10^18.5 cm⁻³ Ga-doped silicon grown at a temperature of 1200 °C by VASP (PBEsol) (remark: in holes, at the solubility limit) => log10 of the doping limit in cm⁻³ 20.35
YAgS2 in I41md by HSE06 hybrid DFT => calculated E<sub>g</sub> (direct) 3.24 eV
Rb<sub>2</sub>PdF<sub>6</sub> in Fm-3m by r2SCAN meta-GGA => crystallographic density D<sub>x</sub> 4.18 g/cm^3, decomposition energy (negative if stable) -67 meV/atom, cohesive energy 3.55 eV atom⁻¹
Ga<sub>3</sub>InAs<sub>4</sub> strained by +1.4% by DFT (PBEsol) => mixing enthalpy ΔH<sub>mix</sub> relative to the binaries 17.3 meV/atom
perovskite KZnF<sub>3</sub> in Pm-3m by r2SCAN+rVV10 => volume per atom 13.1 A^3/atom [experimental value: volume 13.29 Å³/atom (diffraction)]
STF-type SiGeO<sub>4</sub> (395 K, 6 bar) by PBE-D3(BJ) => ΔE vs. quartz 17.8 kJ/mol per T
ZrO2: monoclinic ZrO2 with 1 C and 2 Y added, and 2 Zr removed, structure 1b822a by r2SCAN meta-GGA => energy referenced to the starting point -0.66 eV
Na<sub>2</sub>MoO<sub>4</sub> in C2/m by r2SCAN meta-GGA => volume per atom 14.3 A^3/atom [experimental value: Na2MoO4 (Fd-3m): volume 13.50 Å³/atom (298 K, diffraction)]
LaIrSi in P213 by r2SCAN meta-GGA => magnetic moment 0.00 μB/atom
HoTcSi in Pnma by r2SCAN meta-GGA (remark: 4f moments left out) => magnetic moment 0.00 μB/atom
Cl|Si1Ge4Si1|NC at +1% strain with 24.5×10¹² holes per cm² by VASP (PBE, rigid bands) => electric-field-induced change in E<sub>g</sub> -40 meV, gate voltage -2.62 V, gate-stack CET 1.71 nm
RbRh2BiSb in I4mm by DFT (PBE) => calculated band gap 0.00 eV
SrAs<sub>4</sub> in P4<sub>1</sub>2<sub>1</sub>2 by r2SCAN meta-GGA => magnetic moment 0.00 μB/atom
MoSe2: monolayer MoSe2 with 3 H added and 2 Se removed, structure 43997b by our DFT code (PBEsol) => energy referenced to the starting point 0.04 eV
cubic GaN, doped with 10^15.2 cm⁻³ Mg, grown at 800 °C with anion share 1 and 10^0 bar of hydrogen, annealed at 800 °C by HSE (33% exact exchange) (remark: hydrogen from H2 or its compound with the anion, whichever gives it the lower chemical potential) => thermal ionisation energy of the acceptor 0.351 eV
ordered Mg<sub>0.5</sub>Hg<sub>0.5</sub>O in P6<sub>3</sub>/mmc, (10-10)-oriented surface by r2SCAN+rVV10 => semilocal IP 6.37 eV, electron affinity at the semilocal level 4.06 eV
GeO2 in Pnma by r2SCAN meta-GGA => crystallographic density D<sub>x</sub> 5.75 g/cm^3, decomposition energy (negative if stable) 65 meV/atom, cohesive energy 4.94 eV atom⁻¹ [experimental value: GeO2 (amorphous): density 3.604 g/cm³; GeO2 (phase not stated): cohesive energy 5.01 eV per atom (heats of formation)]
LaMo<sub>2</sub>Si<sub>2</sub>C in P4/mmm, H interstitial defect (H<sub>i</sub>) by r2SCAN meta-GGA => single-atom hydrogen binding energy in the host -0.34 eV, volume occupied by a single inserted H atom 1.6 Å3, H-induced change in net cell magnetic moment (one atom added) 0.00 μB
NaTlCdF6 in I4mm by r2SCAN meta-GGA => ΔE<sub>f</sub> -2.38 eV atom⁻¹
LaCuIn in P-62m by r2SCAN meta-GGA => ΔE<sub>f</sub> -0.46 eV atom⁻¹
+1% strained Si(111) with a mixed 2:1 OCH<sub>3</sub>/F termination by DFT (PBEsol) => ΔE<sub>graft</sub> -0.606 eV per site
LaPd<sub>2</sub>Si in Pnma, (211)-oriented surface by r2SCAN meta-GGA => work function Φ 3.48 eV
tungsten Σ5(310) tilt boundary with boron and carbon impurities by VASP (PBEsol) => W<sub>sep</sub> 6.38 J m⁻²
YTiNbO<sub>6</sub> in Cm by r2SCAN meta-GGA => ΔE<sub>f</sub> -3.39 eV atom⁻¹
4H-SiC:Al ([Al] = 10^20.7 cm⁻³, growth temperature 2200 °C, anion share 1) by our DFT code (r2SCAN) => log10 of the hole concentration in cm⁻³ 20.70, thermal ionisation energy of the acceptor 0.160 eV, log₁₀ solid solubility (cm⁻³) 20.65, supersaturation of the dopant 0.0489 eV
Os<sub>2</sub>AlB<sub>2</sub> in I4/mmm by DFT (PBE) => ΔE<sub>f</sub> -0.29 eV atom⁻¹
RbPrSe<sub>2</sub> in R-3m by HSE06 hybrid DFT (remark: 4f levels left out) => calculated E<sub>g</sub> (direct) 3.18 eV
LiIrP in P4/nmm, (001)-oriented surface by r2SCAN+rVV10 => surface energy γ 0.63 J m⁻²
BaLa<sub>3</sub>Ga<sub>6</sub> in Amm2 by r2SCAN, with faces that a learned potential relaxed and DFT didn't => 5 nm particle formation energy from slabs optimized with a machine learning potential rather than DFT -0.516 eV atom⁻¹
K<sub>3</sub>FeO<sub>4</sub> in Fmm2 by r2SCAN+U => volume per atom 17.1 A^3/atom [experimental value: K3FeO4 (Pnma): volume 17.15 Å³/atom (diffraction)]
Cs2PdBr4 in P4/mmm by HSE06 hybrid DFT => calculated band gap 2.82 eV
Li<sub>2</sub>PO<sub>2</sub>N in Aem2 by r2SCAN meta-GGA => crystallographic density D<sub>x</sub> 2.58 g/cm^3, decomposition energy (negative if stable) 17 meV/atom, cohesive energy 4.87 eV atom⁻¹